DFT results

LDA gives Y2NF2Br (P-6m2, No. 187) a lattice constant a of 3.887 Å, a lattice constant c of 15.43 Å, a density of 5.096 g/cm³, a mean distance to the nearest neighbour of 2.351 Å, a shortest distance from Y to its first shell of neighbours of 2.244 Å and a longest distance from Y to its first shell of neighbours of 2.302 Å.
GGA-PBE gives ordered In0.5AlGa0.5O3 (R3, No. 146) (remark: without LO-TO splitting) a highest zone-center phonon frequency of 671 cm-1.
GGA-PBE predicts that Co3Ni5B4 (Amm2, No. 38) has a lattice constant a of 4.235 Å, a lattice constant b of 7.029 Å, a lattice constant c of 7.038 Å, a density of 8.139 g/cm³, a mean distance to the nearest neighbour of 2.078 Å and a shortest distance from B to its first shell of neighbours of 1.970 Å.
PET-OMat-S (machine-learned potential) predicts that Mn2ZrWO8 (Amm2) has a volume of 13.9 Å³/atom.
PBE+D3(BJ) predicts that CaBrCl (P2/m, No. 10) ((001) in-plane biaxial strain of +2.4%, no out-of-plane cell relaxation) has a mean electron effective mass of 0.77 m_e.
LDA (VWN) predicts that Na2F (P-3m1) has a density of states within about 0.2 eV of the Fermi level of 0.168 states/eV per atom and a mean Fermi velocity of 7.968 10⁵ m/s.
r²SCAN gives VTaGe4 (Pmc2_1, No. 26) (+2% strain along [001], no Poisson relaxation) a calculated band gap of 0.00 eV.
GGA-PBEsol gives a freestanding sheet of MoCl3 (ε_biax = +2.4% in plane) a largest spin moment on one atom of 0.795 μB, an energy relative to the unstrained cell of 7.860 meV/atom and a mean in-plane stress, positive in tension of 1.551 N/m.
MACE-MPA-0+D3(BJ) (machine-learned potential) predicts that Ba2LaSbO6 (Fm-3m, No. 225) has a formation energy of -2.87 eV/atom.
PET-OMat-S+D3(BJ) (machine-learned potential) gives chalcopyrite LiGaTe2 (remark: without LO-TO splitting) a highest zone-center phonon frequency of 343 cm-1. In experiments on it, the highest zone-centre phonon is 340 cm⁻¹ (Raman and infrared spectra).
GGA-PBE predicts that Sn2PbSi (P3m1) has an elastic constant C33 of 80.85 GPa and an elastic constant C44 of 17.91 GPa.
GGA-PBEsol predicts that MgZn2O3 (Imm2) (+5.4% shear strain between [001] and [100]) has an energy relative to the unstrained cell of 7.021 meV/atom and a shear stress of 3.537 GPa.
GGA-PBEsol predicts that BaPbSn2O6 (Amm2, No. 38) (remark: without LO-TO splitting) has a highest zone-center phonon frequency of 692 cm-1.
RPBE predicts that BiTe (Fm-3m, No. 225) has a density of states within about 0.2 eV of the Fermi level of 0.859 states/eV per atom and a mean Fermi velocity of 11.21 10⁵ m/s.
mBJ gives ordered Hf0.5Ti0.5O2 (Pc, No. 7) (keeping the HfZrO4 lattice) a calculated band gap of 3.71 eV. Experimentally, Hf0.5Ti0.5O2 (orthorhombic, Pbcn) has an optical gap of 3.42 eV (nanostructure, nanocrystalline sputtered film, allowed indirect transition, optical transmission).
GGA-PBE gives ZnCdSe2 (P3m1) (+3.6% biaxial strain in the (0001) plane) a mean electron effective mass of 0.07 m_e.
HSE06 predicts that Cs2TiCl3Br3 (R3m, No. 160) (at 3 GPa) has a calculated band gap of 2.62 eV.
r²SCAN gives VIr2O6 (P4_2/mnm, No. 136) a net magnetic moment of 0.00 μB/atom.
GGA-PBE gives YNbO4 (P2_1/c, No. 14) (+1.2% strain applied along the [001] axis) (remark: doubtful: the differences between the cells may be largely numerical noise or rounding) a hole mass (harmonic mean over directions) of 5.091 m_e.
GFN1-xTB (tight binding) gives SnSi2 (I4/mmm, No. 139) an energy relative to the Cm structure of 114.0 meV/atom.
GGA-PBEsol predicts that ordered Ta0.25Nb0.75S2 (P2/m, No. 10) (ε_biax = +1.5% in the (001) plane) has a longest distance from Nb to its first shell of neighbours of 2.527 Å and a strain normal to the (001) plane of -1.487 %.
revTPSS predicts that Pd6Si2Ge (P-62m, No. 189) (remark: doubtful: it includes the strain energy of another functional's geometry) has an energy relative to the P-6 order of 35.80 meV/atom.
GGA-PBEsol gives Sc3Al2InN6 (P31m) (on the lattice of Ga3Al2InN6) a hole mass (harmonic mean over directions) of 1.880 m_e.
PET-OMAD-S (machine-learned potential) predicts that NbSiC2 (P63mc) has a formation energy of 0.12 eV/atom.
GGA-PBEsol gives SrReH9 (P6_3/mmc, No. 194) a volume of 8.7 Å³/atom.
PET-OMat-S (machine-learned potential) predicts that Ta5C6 (P6_3/mcm, No. 193) has a shear modulus (Hill average) of 144.0 GPa, a Young's modulus (Hill average) of 363.3 GPa, an elastic constant C11 of 471.3 GPa, an elastic constant C12 of 127.6 GPa, an elastic constant C13 of 166.9 GPa and an elastic constant C33 of 421.8 GPa.
SevenNet-0 (machine-learned potential) predicts that NbP (I4_1md, No. 109) (ε_biax = +1.5% in the (110) plane) has an energy relative to the unstrained cell of 6.257 meV/atom and a mean in-plane stress, positive in tension of 3.991 GPa.
r²SCAN gives Ag4VAl3O8 (R-3m, No. 166) a largest spin moment on one atom of 1.780 μB.
r²SCAN predicts that Bi2RuFeO6 (R3, No. 146) (+3% strain applied along the [0001] axis) has a density of states within about 0.2 eV of the Fermi level of 0.502 states/eV per atom, a spin polarisation near the Fermi level of 64.18 % and a largest spin moment on one atom of 3.960 μB.
SevenNet-0+D3(BJ) (machine-learned potential) predicts that CdTiO3 (R3c, No. 161) has a formation energy of -2.32 eV/atom. When CdTiO3 (R-3) is measured, the formation enthalpy is -1231 kJ/mol (298 K, Barin's thermochemical tables).
PET-OMAD-S (machine-learned potential) predicts that Ti2NbTa2Si5 (R3m, No. 160) has a formation energy of -0.31 eV/atom.
PET-MAD-S 1.6 (machine-learned potential) predicts that Sr2In2AlPb (P3m1, No. 156) (+2.4% strain applied along the [1-100] axis) (remark: doubtful: it relaxed to a cell whose proportions differ from the given one's by over 8%) has a volume of 30.6 Å³/atom.